With DD-r²SCANH, we obtain for ScInAl2N4 in P-4m2 (at 7.5 GPa) a computed smallest direct gap of 3.891 eV.

In experiments on SiC (3C, F-43m) at ambient pressure, the smallest direct gap is 6.0 eV (298 K). With hybrid DFT (HSE06), we obtain for 6H-SiC (at 7.5 GPa) a computed smallest direct gap of 4.162 eV.

With DFT (r2SCAN), we obtain for CsHO in Cmc2_1 (constrained to the RbHO lattice) a computed smallest direct gap of 4.332 eV.

Calculations on Ba2MgCdZn2Se6 in C2/m (-0.8% (010) biaxial strain) with hybrid DFT (HSE06) yield a computed smallest direct gap of 2.820 eV.

Calculations on SrAlInSnO6 in R3 with SOGGA yield a computed smallest direct gap of 2.178 eV.

Experiment gives Sb2O3 (orthorhombic, Pccn) an optical gap of 3.3 eV. With HISS, we obtain for Sb2O3 in Fdd2 a computed smallest direct gap of 4.755 eV.

With DD-PBE0, we obtain for Al3Ga2PAs4 in Imm2 a computed smallest direct gap of 2.006 eV.

Measurements on unstrained TaNO (P21/c) find a smallest direct gap of 2.67 eV (powder, optical). With hybrid DFT (HSE06), we obtain for beta-TaNO (+1.6% (010) biaxial strain) a computed smallest direct gap of 3.330 eV.

Calculations on BaMgO2 in P3121 with hybrid DFT (HSE06) yield a computed smallest direct gap of 4.819 eV.

With DFT (r2SCAN), we obtain for Hf2TiSiC4 in P3m1 a computed smallest direct gap of 1.322 eV.

With DD-RSH-CAM, we obtain for NaAgAl2S4 in I-4 a computed smallest direct gap of 4.682 eV.

Measurements on MgZnO2 (alloy, P63mc) find a band gap of 4.5 eV (film). Calculations on MgZnO2 in P-4m2 (-4.5% (001) biaxial strain) with DFT (PBEsol) yield a computed smallest direct gap of 1.595 eV.

Calculations on La3CuSnSe7 in P6_3 (+2.4% (0001) biaxial strain) with optB86b-vdW yield a computed smallest direct gap of 1.487 eV.

Calculations on Zn5S2SeTe2 in Cm (-2% biaxial strain in the (001) plane) with DFT (PBEsol) yield a computed smallest direct gap of 0.954 eV.

With DFT (r2SCAN), we obtain for GaPS2Se2 in P1 a computed smallest direct gap of 2.652 eV.

In experiments on unstrained AgAlSe2 (I-42d), the band gap is 2.7 eV (powder, diffuse reflectance). With hybrid DFT (HSE06), we obtain for AgAlSe2 in I-42d (constrained to the AgAlS2 lattice) a computed smallest direct gap of 2.849 eV.

Calculations on CsNaPbF6 in P312 with PBEsol+D3 yield a computed smallest direct gap of 3.940 eV.

Calculations on Ba2Ag5LaSe5S in Cm (+1% (010) biaxial strain) with r²SCAN+D3(BJ)+SOC yield a computed smallest direct gap of 1.546 eV.

Calculations on In3AlPAs3 in R3m (+3% [1-100] uniaxial strain) with HISS yield a computed smallest direct gap of 1.328 eV, an energy relative to the unstrained cell of 7.249 meV/atom and a uniaxial stress, positive in tension of 3.016 GPa.

With SCAN+rVV10, we obtain for CdHgO2 in P6_3/mmc a computed smallest direct gap of 0.764 eV.

With AK13, we obtain for Li2Be2PBi in P4mm a computed smallest direct gap of 1.217 eV.

Calculations on CsKCd2SPo2 in Cm (+3.6% (001) biaxial strain) with hybrid DFT (HSE06) yield a computed smallest direct gap of 1.574 eV, an energy relative to the unstrained cell of 8.563 meV/atom and a mean in-plane stress, positive in tension of 0.965 GPa.

With revTPSS, we obtain for MgHgZn2Te4 in P3m1 (-2% biaxial strain in the (0001) plane) a computed smallest direct gap of 0.634 eV.

Calculations on Sr2ZrTiO6 in C2/m (+1.6% (001) biaxial strain, out-of-plane dimension fixed) with hybrid DFT (HSE06) yield a computed smallest direct gap of 4.091 eV.